crystal; space group; system; theory; remark; result; expt.
K2ZrTaN6; P4/mmm; ordering with P4/mmm symmetry, 67% of pairs unlike; DFT-r2SCAN; -; "density of states within about 0.4 eV of the Fermi level 1.005 states/eV per atom; energy relative to the Fm-3m order 11.18 meV/atom"; -
Sc8Fe3RuPd4; I4/mmm; at 3 GPa; TM; -; density of states within about 0.4 eV of the Fermi level 0.382 states/eV per atom; -
Cs4TaSb3N8; P-4; -; LAK; doubtful; mean electron mass 0.82 m_e; -
HfZrSbAs; P63mc; -; DFT-HSE06; -; density of states within about 0.4 eV of the Fermi level 0.230 states/eV per atom; -
Mg2Cd2ZnS5; P1; ordering with P1 symmetry, 50% of pairs unlike; DFT-HSE06; -; energy relative to the Cm order 1.714 meV/atom; -
V2S5; P21/m; uniaxial [010] strain of +0.5%; rev-vdW-DF2; -; volume 19.9 Å³/atom; -
Nb5Ga2C3; R-3m; -; DFT (LDA); doubtful: it includes the strain energy of another functional's geometry; energy of formation -0.65 eV/atom; -
Hf5MoCu2; I4/mmm; -; MACE-MPA-0 (machine-learned potential); -; "shear modulus (Hill average) 29.29 GPa; Young's modulus (Hill average) 81.60 GPa; elastic constant C11 164.8 GPa; elastic constant C12 96.51 GPa; elastic constant C13 121.4 GPa; elastic constant C33 135.9 GPa"; -
Pb2SnHf3O9; Cmmm; -; DFT-r2SCAN; doubtful; mean electron mass 0.28 m_e; -
Mn4OsGa; C2/m; -; DFT-PBEsol; doubtful; net moment 0.33 μB/atom; -
diamond-cubic Ge; -; -; DFT-PBEsol; -; bulk modulus 67 GPa; bulk modulus 75 GPa (diamond, 300 K)
LiSr2AuO4; P4/mmm; (001)-plane biaxial strain: +2%; HSEsol; -; calculated band gap 2.88 eV; -
Mn2CrGaO6; R3; -; DFT-PBEsol; -; energy of formation -1.81 eV/atom; -
MnTe2; Cmce; -; rev-vdW-DF2; -; volume 25.6 Å³/atom; MnTe2 (Pa-3): volume 27.89 Å³/atom (diffraction)
ordered Si0.5Sn0.5; P3m1; (0001)-plane biaxial strain: -0.75%; DFT (LDA); -; calculated band gap 0.49 eV; -
Ba3SnHf2O9; P4/mmm; at 1.5 GPa; DFT-r2SCAN; -; mean electron mass 0.45 m_e; -
LaW2Si2C; P4/mmm; -; DFT-PBEsol; -; density of states within about 0.2 eV of the Fermi level 0.420 states/eV per atom; -
MnCu14Al; P4/mmm; -; SevenNet-l3i5 (machine-learned potential); -; energy of formation 0.00 eV/atom; -
MoNb2WSe8; Pmm2; -; DFT (LDA); -; density of states within about 0.4 eV of the Fermi level 0.531 states/eV per atom; -
CuZrP2; P4/nmm; -; DFT (LDA); -; "elastic constant C33 242.0 GPa; elastic constant C44 66.74 GPa; Poisson's ratio (Hill average) 0.297; longitudinal speed of sound in a polycrystal 6.409 km/s; transverse speed of sound in a polycrystal 3.445 km/s; elastic Debye temperature 471.7 K"; -
LaNd2SnO; P4/mmm; +2% biaxial strain in the (001) plane, other dimensions held; DFT-HSE06; -; calculated band gap 0.00 eV; -
Cs2PbZn2S4; C2/m; (001)-plane biaxial strain: -0.8%; r2SCAN-L; -; "hole mass (harmonic mean over directions) 1.252 m_e; energy relative to the unstrained cell 0.829 meV/atom; mean in-plane stress, positive in tension -0.510 GPa"; -
HfWTi2Si4; Pmm2; external pressure of 9 GPa; DFT-PBEsol; -; volume 14.4 Å³/atom; -
Cd2HgZnS4; R3m; -; MACE-MPA-0 (machine-learned potential); -; "shear modulus (Hill average) 16.77 GPa; Young's modulus (Hill average) 45.47 GPa; elastic constant C11 80.08 GPa; elastic constant C12 39.78 GPa; elastic constant C13 34.96 GPa; elastic constant C33 94.78 GPa"; -
Hf5TaNbC3; P3m1; -; r2SCAN+rVV10; -; density of states within about 0.2 eV of the Fermi level 0.521 states/eV per atom; -
Ti2CoAl5; C2/m; -; HISS; -; volume 14.8 Å³/atom; -
BaNi2Zn3; Cmcm; applied [001]–[010] shear of +2.25%; DFT-r2SCAN; -; calculated band gap 0.00 eV; -
Pt5AuP; P4/mmm; -; DFT (LDA); -; density of states within about 0.2 eV of the Fermi level 0.689 states/eV per atom; -
Cd2OSe; I-42d; -; SevenNet-l3i5+D3(BJ) (machine-learned potential); -; energy of formation -0.75 eV/atom; -
Ba3NiO4; R-3c; +1% uniaxial strain along [0001]; rigid-ion Morse (force field); -; volume 19.1 Å³/atom; -
Cs3NbO4; Imm2; (001)-plane biaxial strain: +1.5%; HSE06+BSE; -; "binding energy of the lowest direct exciton 0.816 eV; refractive index at 589 nm with excitons 1.806"; -
Cd4AsSe2I; Ama2; -; revTPSS; doubtful: the gap is so narrow that the bands may be crossed or inverted; calculated band gap 0.09 eV; -